W₃Pb [Pm3̄n], keeping the W₃Ge lattice / PET-OMAD-S (machine-learned potential) / bulk modulus K 394 GPa
SrGeF6 [R-3m] / SOGGA / volume 12.4 Å3/atom
Cu₂ZrSe₂Te [Imm2] / PBEsol / formation energy per atom -0.44 eV per atom
Sc₂SbPO₆ [R3m] / SevenNet-0 (machine-learned potential) / formation energy per atom -2.47 eV per atom
Cu4SiGeTe6 [Cm], -1.6% biaxial strain in the (100) plane / PBEsol / near-Fermi-level density of states (DOS, window half-width ≈ 0.4 eV) 0.226 states/eV per atom / E_strained − E_unstrained 4.721 meV per atom / avg. in-plane stress (+ = tension) -1.882 GPa
Hf2Mo3N4 [P-3m1] / PBEsol / volume 11.3 Å3/atom
Hf₃S₂Se₂Te₂ [P3m1], +3.6% shear deformation between [11̄00] and [0001] / HSE06+D3(BJ) / near-Fermi-level density of states (DOS, window half-width ≈ 0.2 eV) 0.082 states/eV per atom
In₄SnSe₈ [R3m], -1.5% axial strain in the [11̄00] direction / r²SCAN / volume 27.3 Å3/atom
MgHgPb₂As₄ [I4̄] / WC / formation energy per atom 0.00 eV per atom
ordered Hf₀.₇₅Zr₀.₂₅O₂ [Pmmm] / r²SCAN / formation energy per atom -3.82 eV per atom
Ga₅NPAs₃ [P1], P1 configuration, 40% heteroatomic pairs / HSE06 / formation energy per atom -0.36 eV per atom
U₂Rh₂Ga [P4/mbm] / PBEsol / magnetization M 0.46 μB per atom
HgGeTe [P3m1] / rVV10 (remark: without LO-TO splitting) / ω_max(Γ) 151 cm⁻¹
Sn2S3Se [P-1] / HSE06+D3(BJ) / theoretical lowest direct band-gap energy E_dir 1.741 eV
Cu₅Pt₇ [P3m1] / PET-OMat-S (machine-learned potential) / formation energy per atom -0.05 eV per atom
Sc₄Ru [I4/m], keeping the Sc₄Co lattice / r²SCAN / average distance from each atom to its closest neighbor 2.732 angstrom / average nearest-neighbor distance at the 8-coordinate Ru site 2.732 angstrom
Na2CN2 [C2/m], -1% biaxial strain in the (001) plane / PBEsol / conduction-band effective mass 0.68 m0
NdMnOTe₂ [C2/m] / PBEsol+DMFT / largest screened d-shell local moment in the paramagnetic phase 4.286 μB / maximum equal-time d-shell moment 4.355 μB
URu₄B [P6/mmm] / MACE-MPA-0 (machine-learned potential) / lowest zone-center optical phonon frequency (negative if imaginary) -101.7 cm⁻¹
Ag₂CuAu₃ [P3m1], keeping the Ag₂CuIn₃ lattice / r²SCAN / near-Fermi-level density of states (DOS, window half-width ≈ 0.2 eV) 0.303 states/eV per atom
YS₂ [C2/m] / MACE-MPA-0 (machine-learned potential) / Voigt–Reuss–Hill shear modulus 22.93 GPa / Young's modulus E in the Hill approximation 61.95 GPa / ν (Hill average) 0.351 / polycrystalline longitudinal elastic wave velocity v_l 5.245 km/s / polycrystalline shear wave velocity 2.514 km/s / Θ_D (elastic) 294.5 K
C10H22 [P-1] / r²SCAN+D3(BJ) / volume 7.3 Å3/atom; vs lab value: volume 7.93 Å³/atom (150 K, diffraction)
In2Se5 [Cc], -3% uniaxial strain along [100] / r²SCAN+D3(BJ) / volume 27.4 Å3/atom
Ti₄N₂O₅ [I4cm], keeping the Zr₄N₂O₅ lattice / HSE06 / theoretical band gap 2.68 eV